Computed values

Within r²SCAN, the (100) surface plane of NaAgF<sub>2</sub> [C2/m] (thickness t = 5.4 Å) is found to have a conduction band minimum below the vacuum level of 3.40 eV.
The point defect Lu<sub>Hf</sub> in hafnium trisulfide [P2<sub>1</sub>/m] (substitution level 1/8) was studied in DD-RSH-CAM (remark: doubtful), where its total magnetization of the cell equals 0.500 μ_B and its largest atomic spin magnetic moment equals 0.031 μ_B.
Within r²SCAN, the point defect Ga<sub>Al</sub> in BaZn<sub>2</sub>AlSn [I4mm] (substitution level 1/5) is found to have an a of 4.633 Å, a c-axis lattice parameter of 11.20 Å, an average nearest-neighbor distance at the 5-coordinate dopant site of 2.659 Å and a relative change in mean atomic volume of -0.292 %.
The point defect K<sub>i</sub><sup>0</sup> in KAlS<sub>2</sub> [C2] (calculated in a cell of 32 atoms) was studied in PBEsol (remark: doubtful), where its total magnetization of the cell equals 0.258 μ_B and its largest atomic spin magnetic moment equals 0.013 μ_B.
The point defect Co<sub>Ni</sub> in Ni<sub>2</sub>Cu<sub>4</sub>Al<sub>9</sub> [P-3m1] (substitution level 1/6) was studied in PBEsol, where its substitution energy equals -0.06 eV.
The (001) surface plane of Ag<sub>2</sub>Cu [Fmmm] (thickness t = 16.4 Å) was studied in BEEF-vdW, where its work function equals 4.42 eV.
In experiments on GaS (3-layer polytype, R-3m), the band gap is 2.55 eV (film, room-temperature photoluminescence). Within HSE06, gallium(II) sulfide [R-3m] is found to have a computed largest spacing between adjacent energy levels near the Fermi level of 2.416 eV and a computed HOMO-LUMO gap of 2.416 eV.
A neutral Po vacancy in La2PoH4 [R-3m] (49-atom cell, from the pure elements) was studied in HSE06 (remark: doubtful: it includes the strain energy of another functional's geometry), where its formation energy E<sub>f</sub> equals 3.35 eV.